{"formula": "Sn2PbBaO6", "sg": "P4/mmm", "xc": "DFT-PBE", "remark": "doubtful", "calculated smallest direct gap [eV]": 1.417}
{"formula": "LiLaBr4", "sg": "R-3m", "xc": "DFT-HSE06", "calculated smallest direct gap [eV]": 3.513}
{"formula": "cubic SrTiO3", "sg": "Pm-3m", "case": "+1.2% uniaxial strain along [111]", "xc": "GLLB-SC", "calculated smallest direct gap [eV]": 4.239, "experiment": "unstrained SrTiO3 (cubic perovskite, Pm-3m): smallest direct gap = 3.75 eV"}
{"formula": "ZnSn2CaO4", "sg": "P4mm", "case": "P = 2 GPa", "xc": "r²SCAN+rVV10", "calculated smallest direct gap [eV]": 1.980}
{"formula": "HfAl2PbO6", "sg": "I-42m", "case": "P = 10 GPa", "xc": "DFT-HSE06", "calculated smallest direct gap [eV]": 4.415}
{"formula": "SnTi2Ba3O9", "sg": "Pmm2", "xc": "vdW-DF2", "calculated smallest direct gap [eV]": 1.647}
{"formula": "GeBiSbTe4", "sg": "R3m", "case": "biaxially strained by -1% in the (0001) plane", "xc": "rev-vdW-DF2", "calculated smallest direct gap [eV]": 0.369, "experiment": "unstrained GeBiSbTe4 (trigonal, R-3m): band gap = 0.2 eV"}
{"formula": "MoSeTe", "case": "freestanding sheet, biaxial strain ε∥ = -2.4%", "xc": "HSE06@PBE", "calculated smallest direct gap [eV]": 2.171}
{"formula": "FeSi-type ruthenium monosilicide", "sg": "P213", "xc": "HSE06@PBE", "calculated smallest direct gap [eV]": 0.752, "experiment": "band gap = 0.31 eV (activated resistivity)"}
{"formula": "chalcopyrite copper gallium sulfide", "case": "biaxially strained by +2.4% in the (100) plane", "xc": "DFT-r2SCAN", "calculated smallest direct gap [eV]": 1.151, "experiment": "unstrained CuGaS2 (chalcopyrite, I-42d): band gap = 2.4 eV (300 K)"}
{"formula": "ordered Sn0.1Ge0.1Si0.8C", "sg": "Pm", "case": "+5.4% shear, axes [001] and [010]", "xc": "HSE06@PBE", "calculated smallest direct gap [eV]": 2.016}
{"formula": "InSc2YN4", "sg": "P2/m", "case": "+4.5% shear, axes [100] and [010]", "xc": "DFT-HSE06", "calculated smallest direct gap [eV]": 1.786}